Simulation summary

r2SCAN predicts that ordered Sc₀.₂₅In₀.₂₅Al₀.₅N (space group P2/m, No. 10) has a K_0 of 231 GPa.
DD-r2SCANH gives InAl3As2Sb2 (space group R3m) (+1.5% biaxial strain in the (0001) plane) a calculated smallest direct gap of 1.193 eV.
DD-PBE0 gives In₂ScYN₄ (space group C2/m, No. 12) (biaxially strained by +2.4% in the (001) plane, cell otherwise fixed) a calculated energy band gap of 2.23 eV.
HSE06 predicts that CuCo₂W (space group I4/mmm, No. 139) (fixed WRh₂Cu cell) (remark: doubtful) has a lowest zone-center optical phonon frequency (negative if imaginary) of 134.0 1/cm.
r2SCAN predicts that ordered Mo₀.₅W₀.₅Au₅ (space group C2/m, No. 12) has a calculated energy band gap of 0.00 eV.
Experimentally, unstrained AlSb (F-43m) has a smallest direct gap of 2.22 eV. GLLB-SC predicts that B3 AlSb ((110) biaxial strain, ε = +1.5%) has a calculated smallest direct gap of 2.281 eV.
r2SCAN predicts that Ni₃Cr (space group Pm3̄m, No. 221) (fixed CrIr₃ cell) (remark: doubtful: the cells may be in different spin or electronic states, so their differences needn't come from the stated change) has a lowest zone-center optical phonon frequency (negative if imaginary) of 128.3 1/cm.
OFR2 predicts that IrLiRb₂I₆ (space group P3̄m1, No. 164) (external pressure of 2 GPa) has a cell volume per atom of 32.6 Å³/atom.
In experiments on MgZn2Se3 (alloy, P63mc), the thermal conductivity is 2.287 W/(m K) (295 K, photopyroelectric calorimetry). r2SCAN gives MgZn2Se3 (space group Imm2) a lowest zone-center optical phonon frequency (negative if imaginary) of 69.16 1/cm, a directionally averaged lattice thermal conductivity κ_L at 300 K of 13.73 W/mK and a lattice thermal conductivity (κ_xx + κ_yy + κ_zz)/3 at 300 K with one isotope per element of 14.38 W/mK.
PET-OMat-S (machine-learned potential) gives SnAu₂BaTe₄ (space group I222, No. 23) an enthalpy of formation of -0.56 eV/atom.
LAK predicts that Sc4As3Se (space group Cmmm) (remark: doubtful: it includes the strain energy of another functional's geometry) has an enthalpy of formation of -1.51 eV/atom.
PET-MAD-S 1.6 (machine-learned potential) gives WNbVC₃ (space group I4mm, No. 107) (+1.5% strain applied along the [100] axis) a lowest zone-center optical phonon frequency (negative if imaginary) of 56.61 1/cm.